With GGA-PBE, we obtain for Sb at the P position (Sb_P) in hexagonal molybdenum phosphide (+2% (0001) epitaxial strain, dopant fraction 1/18) a density of states within about 0.4 eV of the Fermi level of 0.447 states/eV per atom.
With optB86b-vdW, we obtain for K2Au3 in Immm (remark: doubtful: it includes the strain energy of another functional's geometry) a formation energy of -0.32 eV per atom.
Calculations on neutral antisite As on the Al sublattice (As_Al) (site 3 of 5) in GaAl₅As₄Sb₂ in P1 (24-atom simulation cell) with GGA-PBEsol yield a mean outward shift of the defect site's first shell of neighbours of 0.115 Å and a largest shift of a host atom of 0.125 Å.
With LDA, we obtain for Bi at the Ti position (Bi_Ti) in a sheet of TiMoTe₄ (x_Bi = 25%) a density of states within about 0.4 eV of the Fermi level of 0.625 states/eV per atom.
With LDA, we obtain for the (101) face of Y₂BiO₂ in I4/mmm (slab thickness = 11.1 Å) (remark: doubtful: it includes the strain energy of another functional's geometry) a surface energy of 1.14 J/m².
With HSE, we obtain for the (010) face of orthorhombic indium monosulfide (slab thickness = 16.0 Å) (remark: doubtful: the k-mesh, or the interpolation on it, may be too coarse) a work function of 4.29 eV.
Measurements on In (I4/mmm) find a volume of 26.02 Å³/atom (diffraction). With WC, we obtain for indium in I4/mmm a volume of 25.6 Å³ per atom.
Calculations on Sb at the Si position (Sb_Si) in ordered Si₀.₅Sn₀.₅ in R3̄m (1/14 substitution) with LDA (remark: doubtful: it includes the strain energy of another functional's geometry) yield a substitution energy of 0.08 eV.
Calculations on the (0001) face of beta-germanium nitride in P6₃/m (slab thickness = 6.2 Å) with GGA-PBEsol yield a calculated band gap of 1.16 eV.
Calculations on the (110) face of cadmium germanium phosphide chalcopyrite (slab thickness = 4.0 Å) with GGA-PBEsol yield an ionization potential of 5.66 eV.
Calculations on the (100) face of ordered Mg₀.₅Zn₀.₅F₂ in P4̄2₁m (slab thickness = 9.5 Å) with GGA-PBE yield an ionization potential of 8.92 eV.
With HSE06@PBE, we obtain for an atomically thin sheet of hafnium nitride bromide in Pmmn (1L) an electron affinity of 3.45 eV.
With GFN1-xTB (tight binding), we obtain for neutral antisite Mo on the W sublattice (Mo_W) (site 1 of 2) in NbW₂MoS₈ in P3m1 (36-atom simulation cell) a density of states within about 0.4 eV of the Fermi level of 0.247 states/eV per atom.
With r²SCAN, we obtain for the (100) face of AgCuNiSn in Pmn2₁ (slab thickness = 6.7 Å) (remark: doubtful) a density of states within about 0.2 eV of the Fermi level of 0.577 states/eV per atom.
Calculations on the (101̄0) face of potassium hexafluoroplatinate(IV) in P3̄m1 (slab thickness = 15.3 Å) with HSE06@PBE yield a calculated smallest direct gap of 4.589 eV.
As measured, SnTe (cubic, Fm-3m) has a work function of 5.4 eV (298 K). With GGA-PBE, we obtain for the (110) face of rocksalt tin telluride in Fm3̄m (slab thickness = 6.8 Å) a work function of 4.41 eV.